Simulation summary

Q: What does HSE12s give for the (101) surface of TaPd5Al4 (space group P4/mmm) (5.8 Å film) (remark: doubtful: it includes the strain energy of another functional's geometry)?
A: The surface energy σ is 1.88 J m⁻².

Task: estimate the HSE06+D3 result for an isolated sheet of hafnium(IV) sulfide (space group R$\bar{3}$m) (1 layer).
Answer: valence band maximum below the vacuum level 7.01 eV

Task: estimate the DFT (PBEsol) result for Fr$_3$CsCuBr$_3$ (space group Amm2).
Answer: enthalpy of formation -1.20 eV atom⁻¹

Q: What does PBE0 give for a neutral K vacancy defect (12-fold site) in K$_3$NiO$_2$ (space group P4$_2$/mnm) (24-atom cell)?
A: The calculated HOMO-LUMO gap is 2.079 eV, the net spin magnetisation per cell is 5 Bohr magnetons and the largest single-site spin moment (m$_{max}$) is 1.465 Bohr magnetons.

Q: What does r²SCAN+rVV10 give for Pd incorporated on the Pt sublattice in PtNi$_3$GeSi$_3$ (space group R3) (1 in 4)?
A: The ΔE$_{sub}$ is 0.06 eV.

Task: estimate the HSE03 result for the (001) surface of SrAgBi (space group P4/nmm) (7.5 Å film) (remark: doubtful: the gap is so narrow that the bands may be crossed or inverted).
Answer: calculated E$_g$^dir 0.036 eV

Q: What does DFT-LDA give for Cu$_2$ZnI$_4$ (space group I$\bar{4}$2m)?
A: The calculated widest band gap in the vicinity of the Fermi level is 1.538 eV and the calculated HOMO-LUMO gap is 1.538 eV.
Measurements on Cu2ZnI4 (I-42m) find a band gap of 3.1 eV (film, optical absorption).

Q: What does DFT (r2SCAN) give for ScHf$_5$C$_6$ (0 1 0) (space group C2/m) (14.7 Å film)?
A: The avg. NN distance r$_{NN}$ is 2.260 Å, the slab thickness between the outermost nuclei is 13.08 Å and the minimum nearest-neighbour distance is 2.160 Å.

Q: What does optPBE-vdW give for Si incorporated on the Ga sublattice in BaMgGa (space group P4/nmm) (1 in 8)?
A: The ΔE$_{sub}$ is -0.14 eV.

Task: estimate the hybrid DFT (HSE06) result for a neutral In vacancy (site 3 of 4) in Mg2In9Ga (space group P4/mmm) (24-atom cell, from the pure elements) (remark: doubtful: it includes the strain energy of another functional's geometry).
Answer: formation energy 0.39 eV

Q: What does hybrid DFT (HSE06) give for Sc$_6$O$_5$ (0 1 0) (space group C2/m) (9.4 Å film)?
A: The average DOS within approximately ±0.2 eV of the Fermi level is 0.455 states/eV per atom.

Q: What does hybrid DFT (HSE06) give for the neutral Sn self-interstitial in Hf$_5$Sn$_3$ (space group P6$_3$/mcm) (32-atom cell, Hf-rich) (remark: doubtful: it includes the strain energy of another functional's geometry)?
A: The formation energy is 1.16 eV.

Task: estimate the DFT (r2SCAN) result for a (10$\bar{1}$1) surface slab of Fe$_3$SnGe (about 8 Å thick (on the ordered crystal's own axes), with Ru for the outermost Fe).
Answer: work function Φ 4.60 eV

Q: What does MACE-MPA-0 (machine-learned potential) give for P incorporated on the Te sublattice in PbTe$_2$ (space group I4/mcm) (1 in 16)?
A: The ΔE$_{sub}$ is 0.79 eV.

Q: What does DFT (r2SCAN) give for CoInSn (space group P4/mbm)?
A: The calculated band-gap energy is 0.00 eV.

Task: estimate the DFT (PBEsol) result for the (010) surface of CaMg2S3 (space group Immm) (8.1 Å film).
Answer: valence band maximum below the vacuum level 5.24 eV